HSE06 predicts that Na3SeS2 in P-62m, #189 has a magnetization M of 0.00 Bohr magnetons per atom.
r2SCAN gives CdMgCs in P-43m, #215 a magnetization M of 0.00 Bohr magnetons per atom.
r2SCAN gives SnMn2Sb in P6_3/mmc, #194 a magnetization M of 0.00 Bohr magnetons per atom.
r2SCAN predicts that Ni3Ta4Ti2 in I4/mcm, #140 has a magnetization M of 0.00 Bohr magnetons per atom.
r2SCAN+rVV10 gives Tl3HgCl5 in Fm-3m a magnetization M of 0.00 Bohr magnetons per atom.
r2SCAN+rVV10 predicts that TaCoKCl7 in P4_2/mmc, #131 (remark: the magnetic order is undecided) has a magnetization M of 0.37 Bohr magnetons per atom.
PBE predicts that silver vanadium oxide in C2/m, #12 has a magnetization M of 0.00 Bohr magnetons per atom.
r2SCAN+rVV10 predicts that TlTaCl6 in F-43m has a magnetization M of 0.00 Bohr magnetons per atom.
r2SCAN predicts that AlAuDy in Pnma, #62 (remark: 4f moments left out) has a magnetization M of 0.00 Bohr magnetons per atom.
r2SCAN predicts that Na2O2 in Fddd has a magnetization M of 0.00 Bohr magnetons per atom.
r2SCAN+rVV10 predicts that InCrVZr in F-43m, #216 has a magnetization M of 0.00 Bohr magnetons per atom.
r2SCAN predicts that Ga3Sc5 in I4/mcm, #140 has a magnetization M of 0.12 Bohr magnetons per atom.
In the lab, FeCr2S4 (Fd-3m) shows a net moment of 0.269 μB/atom (at 4.2 K, by magnetometry, on a single crystal). PBE gives iron chromium sulfide in R-3m, #166 a magnetization M of 0.29 Bohr magnetons per atom.
r2SCAN+U+rVV10 gives germanium dioxide in P-3m1, #164 a magnetization M of 0.00 Bohr magnetons per atom.
r2SCAN+rVV10 gives Bi3Ca2BaCs3 in Pmmn, #59 a magnetization M of 0.00 Bohr magnetons per atom.
r2SCAN+U gives FeCoCs3O5 in Pm, #6 a magnetization M of 0.00 Bohr magnetons per atom.
r2SCAN+rVV10 predicts that LiAgIn2Se4 in Pmn21 has a magnetization M of 0.00 Bohr magnetons per atom.
r2SCAN gives Li3Ga2H12B in C2, #5 a magnetization M of 0.00 Bohr magnetons per atom.
PBEsol predicts that Ni2OsC6N6 in P-31m, #162 has a magnetization M of 0.00 Bohr magnetons per atom.
PBE gives Al3Fe7V2 in I4/mmm, #139 a magnetization M of 0.26 Bohr magnetons per atom.
r2SCAN+rVV10 predicts that Hg2PrTlTe4 in P3m1, #156 (remark: 4f moments left out) has a magnetization M of 0.00 Bohr magnetons per atom.
r2SCAN+rVV10 predicts that AuK6O2I in Fm-3m, #225 has a magnetization M of 0.00 Bohr magnetons per atom.
r2SCAN predicts that CdPd2La2 in P4/mbm, #127 has a magnetization M of 0.00 Bohr magnetons per atom.
Experimentally, Al2Ho (Fd-3m) has a saturation moment per atom of 3.1 μB (bulk magnetization). r2SCAN gives MgCu2-type Al2Ho (remark: 4f moments left out) a magnetization M of 0.00 Bohr magnetons per atom.